Calculated properties

Compound  Symmetry  Case  Theory  Result  experiment
trigonal BiGaO₆Te  No. 149  (0001) slab, atoms: as cut, against: SiC  r²SCAN  ionisation energy I at the semilocal level 3.92 eV; semi-local DFT electron affinity (EA) 1.04 eV  -
tetragonal Cd₅OS₄  No. 119  -  a fit to the RPA's screening (on r2SCAN's bands)  inverse screening length 1.24 Å⁻¹  -
monoclinic Ca₂GePt₆  No. 12  O interstitial  r²SCAN  binding energy for single-O insertion 0.81 eV; volume occupied by a single inserted O atom 9.4 Å^3; change in the cell's net magnetic moment due to a single oxygen interstitial 0.00 μ_B  -
monoclinic AlO₄V  No. 12  -  r2SCAN+U  calculated minimum vertical gap between the valence and conduction bands 2.79 eV  -
monoclinic Ba₁₆GeSe₃₂Ti₇  No. 8  -  HSEsol  calculated fundamental gap including spin–orbit effects 2.68 eV; crystal density 5.02 g/cm^3; energy above the lowest-energy combination of other phases 0 meV atom⁻¹  -
monoclinic AsNb₉O₂₅  No. 5  -  r2SCAN+rVV10  crystal density 4.63 g/cm^3; energy above the lowest-energy combination of other phases 2 meV atom⁻¹; crystal binding energy relative to isolated atoms 6.64 eV atom⁻¹  -
hexagonal AuMg₃  No. 194  -  r²SCAN  average volume per atom 20.0 A^3/atom  volume = 19.72 Å³/atom (diffraction)
orthorhombic In₂NiY  No. 63  (0 4 1) slab, spin polarization neglected  r²SCAN  work function Φ 3.78 eV  -
cubic HfRuSb  No. 216  -  r²SCAN  bulk modulus K 154 GPa  -
monoclinic Al₂₂Mg₇O₄₀  No. 8  -  HSE06  E_f -3.09 eV atom⁻¹  -
tetragonal BeCdGe₂P₄  No. 82  -  HSE06  Nv*K* for holes (HSE06) 1.2; hole mass mh along the lowest-mass direction with the HSE06 hybrid functional 0.41 m_0; mh* in the heaviest direction (HSE06) 0.45 m_0; minimum vertical separation between the two highest valence bands near the VBM (HSE06) 0.06 eV; assured Nv*K* for holes (HSE06) 1.2; assured m*_DOS,h (HSE06) 0.49 m_0  -
orthorhombic Ag₃Sr₂  No. 63  -  r²SCAN  surface energy for the energetically favored orientation and termination 0.39 J m⁻²; WF of the most easily formed facet in its most stable termination 2.52 eV  -